DFT (PBE) predicts that NbWCSi in P4/mmm, #123 has a mean density of states in a window of roughly ±0.2 eV centred on E_F of 0.596 states/eV per atom and a Fermi-surface average of v_F of 5.404 10⁵ m/s.

optB88-vdW predicts that sodium arsenide in Fm-3m, #225 (-1.5% uniaxial deformation along [110]) has a lowest zone-centre optic mode frequency (negative when imaginary) of 98.60 cm^-1.

DFT (PBEsol) gives zinc orthostannate in Pbam, #55 a volumetric mass density of 6.406 g/cm^3, a mean nearest-neighbour distance of 1.955 Å, a cell length a of 5.187 Å, a lattice constant b of 9.576 Å, a lattice parameter c of 3.272 Å and an average nearest-neighbor distance at the 6-coordinate Zn site of 2.308 Å. In experiments on Zn2SnO4 (spinel, Fd-3m), the density is 6.393 g/cm³ (X-ray density).

HSE06@PBE gives GaAl3N4 in P3m1 (-1.6% uniaxial strain along [0001]) a calculated direct band gap of 4.851 eV. When Al0.75Ga0.25N (alloy, wurtzite, P63mc) is measured, the band gap is 5.25 eV (film, 300 K, deep-UV photoluminescence).